{"formula": "HfSeS", "sg": "P3m1", "case": "1 + 1 superlattice", "xc": "PBE+D3(BJ)", "Voigt–Reuss–Hill shear modulus [GPa]": 27.90, "aggregate Young's modulus Y (VRH) [GPa]": 67.60, "Hill-averaged Poisson ratio": 0.212}
{"formula": "TiCuNiAl", "sg": "P4mm", "xc": "PET-OMat-S (machine-learned potential)", "Voigt–Reuss–Hill shear modulus [GPa]": 30.52, "aggregate Young's modulus Y (VRH) [GPa]": 85.10, "single-crystal elastic constant C11 [GPa]": 137.0, "single-crystal elastic constant C12 [GPa]": 134.5, "single-crystal elastic constant C13 [GPa]": 126.0, "single-crystal elastic constant C33 [GPa]": 164.7}
{"formula": "Co2Ni2SiGe3", "sg": "P1", "case": "2 + 2 superlattice", "xc": "MACE-MPA-0 (machine-learned potential)", "Voigt–Reuss–Hill shear modulus [GPa]": 67.80, "aggregate Young's modulus Y (VRH) [GPa]": 176.8, "Hill-averaged Poisson ratio": 0.304, "speed of sound (longitudinal, polycrystalline) [km s⁻¹]": 5.619, "polycrystalline transverse sound velocity [km s⁻¹]": 2.983, "elastic Debye temperature θD [K]": 420.9}
{"formula": "Y₆AlGaC₂", "sg": "Fm-3m", "case": "1 + 1 superlattice", "xc": "SevenNet-l3i5 (machine-learned potential)", "Voigt–Reuss–Hill shear modulus [GPa]": 43.69, "aggregate Young's modulus Y (VRH) [GPa]": 111.1, "Hill-averaged Poisson ratio": 0.272, "speed of sound (longitudinal, polycrystalline) [km s⁻¹]": 5.464, "polycrystalline transverse sound velocity [km s⁻¹]": 3.060, "elastic Debye temperature θD [K]": 355.1}
{"formula": "Ge-I", "lab value": "shear modulus 53.82 GPa (298 K, quasi-isotropic), Young's modulus 133 GPa (polycrystal, 298 K), C11 128.9 GPa (single crystal, 300 K), C12 48.3 GPa (single crystal, 298 K), C44 67 GPa (cubic, single crystal, 298 K, adiabatic)", "xc": "PBEsol", "Voigt–Reuss–Hill shear modulus [GPa]": 47.60, "aggregate Young's modulus Y (VRH) [GPa]": 115.7, "single-crystal elastic constant C11 [GPa]": 113.9, "single-crystal elastic constant C12 [GPa]": 44.46, "single-crystal elastic constant C44 [GPa]": 58.78}
{"formula": "HgZnSeS", "sg": "R3m", "case": "1 + 1 superlattice", "xc": "MACE-MPA-0 (machine-learned potential)", "Voigt–Reuss–Hill shear modulus [GPa]": 17.54, "aggregate Young's modulus Y (VRH) [GPa]": 47.00, "single-crystal elastic constant C11 [GPa]": 73.51, "single-crystal elastic constant C12 [GPa]": 32.16, "single-crystal elastic constant C13 [GPa]": 34.32, "single-crystal elastic constant C33 [GPa]": 95.11}
{"formula": "ScInGa₂O₆", "sg": "P-3m1", "case": "1 + 1 superlattice", "xc": "MACE-MPA-0 (machine-learned potential)", "Voigt–Reuss–Hill shear modulus [GPa]": 74.49, "aggregate Young's modulus Y (VRH) [GPa]": 194.4, "maximum zone-centre phonon frequency ω_max of the modelled cell [cm^-1]": 635.6, "Hill-averaged Poisson ratio": 0.305, "speed of sound (longitudinal, polycrystalline) [km s⁻¹]": 6.875, "polycrystalline transverse sound velocity [km s⁻¹]": 3.642}
{"formula": "tetragonal WSi₂", "lab value": "shear modulus 204 GPa, Young's modulus 438 GPa (tetragonal), C11 442.8 GPa, C12 121.7 GPa, C13 81 GPa, C33 552.3 GPa", "xc": "SevenNet-0 (machine-learned potential)", "Voigt–Reuss–Hill shear modulus [GPa]": 64.67, "aggregate Young's modulus Y (VRH) [GPa]": 176.5, "single-crystal elastic constant C11 [GPa]": 265.4, "single-crystal elastic constant C12 [GPa]": 163.1, "single-crystal elastic constant C13 [GPa]": 180.2, "single-crystal elastic constant C33 [GPa]": 440.4}
{"formula": "Al2Ga2P2AsSb", "sg": "C2", "case": "1 + 1 superlattice", "xc": "PET-OMat-S (machine-learned potential)", "Voigt–Reuss–Hill shear modulus [GPa]": 39.53, "aggregate Young's modulus Y (VRH) [GPa]": 98.53, "maximum zone-centre phonon frequency ω_max of the modelled cell [cm^-1]": 408.9, "Hill-averaged Poisson ratio": 0.246, "Vickers hardness HV from an empirical formula [GPa]": 5.969, "speed of sound (longitudinal, polycrystalline) [km s⁻¹]": 5.434}
{"formula": "YInN₂", "sg": "R-3m", "xc": "PET-MAD-S 1.6 (machine-learned potential)", "Voigt–Reuss–Hill shear modulus [GPa]": 84.44, "aggregate Young's modulus Y (VRH) [GPa]": 219.9, "single-crystal elastic constant C11 [GPa]": 334.2, "single-crystal elastic constant C12 [GPa]": 121.4, "single-crystal elastic constant C13 [GPa]": 106.2, "single-crystal elastic constant C33 [GPa]": 330.1}
{"formula": "NiPd", "sg": "P-3m1", "case": "2 + 2 superlattice", "xc": "MEAM (force field)", "Voigt–Reuss–Hill shear modulus [GPa]": 65.10, "aggregate Young's modulus Y (VRH) [GPa]": 174.9, "Hill-averaged Poisson ratio": 0.344, "speed of sound (longitudinal, polycrystalline) [km s⁻¹]": 5.114, "polycrystalline transverse sound velocity [km s⁻¹]": 2.496, "elastic Debye temperature θD [K]": 353.9}
{"formula": "InBAl2Sb2P2", "sg": "Pmm2", "xc": "MACE-MPA-0 (machine-learned potential)", "Voigt–Reuss–Hill shear modulus [GPa]": 26.03, "aggregate Young's modulus Y (VRH) [GPa]": 69.56}